BaPb2C2O6F2 (R-3m): calculated and measured properties

Lattice constant c. Calculations give 23.16 Å with r²SCAN+rVV10, 23.23 Å with rev-vdW-DF2 and 23.34 Å with r²SCAN+D3(BJ). Measurements give 23.488 Å (293 K, diffraction).

Lattice constant a. Calculations give 5.158 Å with r²SCAN+D3(BJ), 5.149 Å with r²SCAN+rVV10 and 5.199 Å with rev-vdW-DF2. Measurements give 5.186 Å (293 K, diffraction).

Volume. Calculations give 13.64 Å³/atom with r²SCAN+rVV10, 14.14 Å³/atom with rVV10 and 13.94 Å³/atom with rev-vdW-DF2. Experiment gives 14.03 Å³/atom (293 K, diffraction).